DFT results

At the DFT-LDA level, orthorhombic PdSe2 (remark: the same as without the splitting, since it is a metal in LDA) shows a highest Γ phonon frequency (with NAC) of 195 cm-1.
According to RPBE, Os2CsO6 [Fd-3m, #227] has a volume per atom of 15.3 Å3/atom.
According to r²SCAN+D3, BiO4I [Pca21, #29] has an a-axis lattice constant of 5.630 Å, a unit-cell parameter b of 11.047 Å and a unit cell dimension c of 5.711 Å. Experimentally, BiO4I (Pca21) has a = 5.658, b = 11.039, c = 5.748 Å (296 K, diffraction, on the paper's own axes).
According to GGA-PBEsol, Ba2YCu4O8 [Cmmm] has an a-axis lattice constant of 3.836 Å, a unit-cell parameter b of 26.833 Å and a unit cell dimension c of 3.832 Å. As measured, it has a = 3.869 Å (powder XRD, on the paper's own axes).